Computed values

WMoS3Se, sheet, -2% uniaxial strain in its plane, at right angles to a shortest lattice vector
functional: DFT (PBEsol)
hole effective mass (harmonic mean over directions): 0.522 m₀
E(ε) − E(0): 5.086 meV/atom
uniaxial membrane stress (negative in compression): -2.851 N/m

FeBi₂PbO₆ (space group R3, #146), R3 order with 29% unlike pairs
functional: r2SCAN meta-GGA
maximum local spin moment: 3.937 μB
energy measured from that of the R3 ordering with an unlike-pair fraction of 100%: -5.143 meV/atom

MgCu5Sn (space group P4/mmm), on the lattice of MgPt5Sn
functional: HSE06 hybrid DFT
density of states within about 0.2 eV of the Fermi energy: 0.351 states/eV per atom

Ca6In2O (space group Fm-3m), +1% biaxial strain in the (110) plane
functional: SevenNet-0 (machine-learned potential)
E(ε) − E(0): 1.044 meV/atom
mean in-plane stress (negative in compression): 0.580 GPa

Li₂ZnTi₃O₈ (space group P2₁3, #198), -0.8% biaxial strain in the (001) plane
functional: rigid-ion Morse (force field)
E(ε) − E(0): 0.770 meV/atom
mean in-plane stress (negative in compression): -1.480 GPa

ZnO (zinc monoxide) (space group P3m1, #156), +3.6% biaxial strain in the (0001) plane
functional: r2SCAN meta-GGA
calculated smallest direct gap: 1.160 eV
measured: unstrained ZnO (wurtzite, P63mc): band gap 3.37 eV

Cd₅Zn₂Te₇ (space group R3m, #160)
functional: Stillinger-Weber (force field)
minimum optical phonon frequency ω_min at the Γ point (imaginary modes negative): 20.42 cm-1

La3RhTe2 (space group I4/mmm)
functional: DFT (PBEsol)
average volume per atom: 30.7 Å³ per atom

TiNb₃SSe₇ (space group P3m1, #156)
functional: r²SCAN+D3(BJ)
enthalpy of formation: -1.08 eV per atom

CrTi2SiC4 (space group P3m1)
functional: r2SCAN meta-GGA
average volume per atom: 11.9 Å³ per atom

FeGaO3 (space group P63/mmc), spins parallel
functional: r2SCAN meta-GGA
maximum local spin moment: 4.170 μB
measured: FeGaO3 (Pc2_1n, Pna21): ordered moment 3.9 μB (for Fe, Fe1 site)

KNaMnH₆ (space group P4/nmm, #129)
functional: DFT-LDA
average electron effective mass: 2.30 m₀

MoN (space group P63/mmc), +3% shear strain between [0001] and [11-20]
functional: r2SCAN meta-GGA
calculated VBM–CBM gap: 0.00 eV
measured: unstrained MoN (P63mc): band gap 0 eV (a metal, no gap)

HfZrPtTe₆ (space group Cm, #8)
functional: rVV10
remark: doubtful: the gap is so narrow that the bands may be crossed or inverted
calculated smallest direct gap: 0.161 eV

zinc-blende carborundum
functional: GW (G₀W₀@PBE)
calculated VBM–CBM gap: 2.22 eV
measured: band gap 2.39 eV (cubic, 300 K)

SnPt2Se6 (space group C2/m), +1% uniaxial strain along [010]
functional: rev-vdW-DF2
remark: doubtful: the gap is so narrow that the bands may be inverted
hole effective mass (harmonic mean over directions): 0.333 m₀

HfZr3STe7 (space group P3m1), at 1.5 GPa
functional: rev-vdW-DF2
average volume per atom: 27.6 Å³ per atom

Li₂Lu₂Pd₂SiGe (space group R3m, #160)
functional: r2SCAN meta-GGA
unit cell dimension a: 4.501 Å
c-axis lattice parameter: 22.04 Å
density: 8.726 g/cm^3
mean nearest-neighbour distance: 2.730 Å

La₅CoSn (space group P4/mmm, #123), -2.4% biaxial strain in the (001) plane
functional: r2SCAN meta-GGA
strain perpendicular to the (001) plane: 2.922 %

Ti2IrRhCo2Al2 (space group P-4m2)
functional: DFT (PBEsol)
density of states within about 0.2 eV of the Fermi energy: 0.514 states/eV per atom
DOS spin polarization near E_F: 41.70 %
maximum local spin moment: 0.857 μB

In₄Ga₂Te₃Se₃ (space group P3m1, #156)
functional: r²SCAN+D3(BJ)
enthalpy of formation: -0.53 eV per atom

Mo₂IrNiSi₂ (space group F-43m, #216)
functional: DFT (PBEsol)
average volume per atom: 15.2 Å³ per atom

Cr₂Pt₉Cu (space group I4/mmm, #139), I4/mmm order with 67% unlike pairs
functional: r2SCAN meta-GGA
remark: doubtful: it includes the strain energy of another functional's geometry
relative energy vs. P4/mmm ordering: 3.320 meV/atom

AgTe₂O₅ (space group C2/c, #15), +1.6% biaxial strain in the (001) plane
functional: r²SCAN+D3(BJ)
average volume per atom: 15.2 Å³ per atom

AuGaCl₄ (space group P-1, #2)
functional: rev-vdW-DF2
density: 4.094 g/cm^3
mean nearest-neighbour distance: 2.223 Å
unit cell dimension a: 6.246 Å
length of lattice vector b: 7.141 Å
c-axis lattice parameter: 7.641 Å
⟨d⟩ from the Au site to its 2 NNs: 2.317 Å

RbIrS₂ (space group P-3m1, #164)
functional: DFT (PBEsol)
minimum optical phonon frequency ω_min at the Γ point (imaginary modes negative): 69.82 cm-1
one-third of the trace of the high-frequency dielectric tensor: 8.911
directionally averaged long-wavelength refractive index: 2.985

MnCo2Sn (space group Fm-3m)
functional: BLYP
magnetic moment per atom: 1.25 μB/atom
measured: saturation moment per atom 1.27 μB (saturation magnetisation)

SnTe₂ (tin ditelluride) (space group Pa-3, #205), +1.5% biaxial strain in the (111) plane
functional: HLE17
calculated VBM–CBM gap: 0.23 eV

CsAs₄N₃O₆ (space group P6/mmm, #191)
functional: rev-vdW-DF2
enthalpy of formation: -1.03 eV per atom

C2H8N4O3 (space group P21/c), at 0.5 GPa
functional: HSE06+D3(BJ)
average volume per atom: 8.2 Å³ per atom
measured: C2H8N4O3 (P21/c) at ambient pressure: volume 8.65 Å³/atom (293 K, diffraction)

Ca₃Au₂AgTl₃ (space group P-62m, #189)
functional: r2SCAN meta-GGA
average volume per atom: 24.6 Å³ per atom

BaO₄ (space group C2/c, #15)
functional: SevenNet-l3i5 (machine-learned potential)
remark: doubtful: it relaxed to a cell whose proportions differ from the given one's by over 8%
G_H: 12.09 GPa
VRH-averaged elastic modulus E: 32.29 GPa
polycrystalline Poisson's ratio ν (Hill average): 0.335
aggregate compressional wave velocity V_P: 3.357 km/s
shear sound speed (polycrystalline): 1.671 km/s
elastic Debye temperature θ_D: 224.2 K